hexagonal Nb₂Mn₃Be (#194), (101̄2) slab by r2SCAN -> surface energy σ 2.54 J/m^2
tetragonal BeGa₂Te₂ (#141) by r2SCAN -> ρ 5.09 g/cm^3, energy relative to competing phases 43 meV per atom, crystal binding energy relative to isolated atoms 3.12 eV atom⁻¹
α-GeTe by r²SCAN+rVV10 -> volume 27.2 Å^3/atom [measured: GeTe (Fm-3m): volume 27.27 Å³/atom (diffraction)]
trigonal Cu₃NbTe₄ (#156) by r²SCAN+rVV10 -> total magnetic moment per atom 0.00 μ_B/atom
orthorhombic Li₂Co₂Rh₂Ga₅ (#59) by r2SCAN -> modulus of elasticity in shear 51 GPa, elastic modulus 135 GPa
orthorhombic La₂HfO₅ (#62) by a learned potential, on a structure that the potential relaxed and DFT didn't -> V_MLIP (MLIP-relaxed geometry, not DFT-relaxed) 13.17 Å^3/atom, ΔEf with both energy and relaxation from an ML potential instead of DFT -3.820 eV atom⁻¹, MLIP energy above competing phases (MLIP-relaxed structure, no DFT relaxation) 63 meV per atom
orthorhombic ordered BeTe₀.₅Se₀.₅ (#31) by r²SCAN+rVV10 -> ρ 4.75 g/cm^3, energy relative to competing phases 32 meV per atom, crystal binding energy relative to isolated atoms 3.92 eV atom⁻¹
rhombohedral Gd₃In₅O₁₂ (#148) by r2SCAN -> volume 14.1 Å^3/atom